Task: estimate the HSE06@PBE result for monoclinic Na2PbO2 (C2/c).
Answer: calculated bandgap 2.8 eV

Task: estimate the PBEsol result for orthorhombic Ba2ZrTiO6 (Pmm2) (biaxially strained by -3% in the (001) plane).
Answer: atomic volume 13 Å³ per atom

Task: estimate the r²SCAN result for monoclinic CdZn3SO3 (Pm) (biaxially strained by +1.5% in the (001) plane).
Answer: lowest zone-centre optic mode frequency (negative when imaginary) 40.92 cm-1

Task: estimate the PBEsol result for tetragonal Al5P2As3 (I-4m2) (+2% uniaxial strain parallel to [100]).
Answer: atomic volume 22 Å³ per atom

Q: What does r²SCAN give for orthorhombic Cu2AlGaO4 (Imm2)?
A: The atomic volume is 10 Å³ per atom.

Q: What does PBE give for orthorhombic In4AlSbAs6 (C222)?
A: The atomic volume is 29 Å³ per atom.

Q: What does CHGNet 0.3.0 (machine-learned potential) give for hcp Y?
A: The atomic volume is 33 Å³ per atom.
Experiment gives it a volume of 33.79 Å³/atom (diffraction).

Task: estimate the r²SCAN result for hexagonal CsCaBr3 (P6_3/mmc).
Answer: hole effective mass mh* harmonically averaged over directions 1.590 m₀

Q: What does PBEsol give for monoclinic ScIn2GaN4 (Cm) (biaxially strained by -0.5% in the (001) plane)?
A: The longest Sc bond length in the first coordination shell is 2.129 Å and the relative change in the (001) interplanar spacing is 0.485 %.

Task: estimate the PBE result for hexagonal Fe3TlTe3 (P6_3/m) (+1.6% uniaxial strain parallel to [0001]).
Answer: mean transverse strain ε_trans -0.412 %

Q: What does GW (G0W0@PBE) give for tetragonal Mg2GeSiN4 (I-4)?
A: The calculated bandgap is 4.8 eV.

Q: What does PET-OMAD-S+D3(BJ) (machine-learned potential) give for orthorhombic WMoSe4 (Pmmn) (-4.5% uniaxial strain parallel to [001])?
A: The atomic volume is 18 Å³ per atom.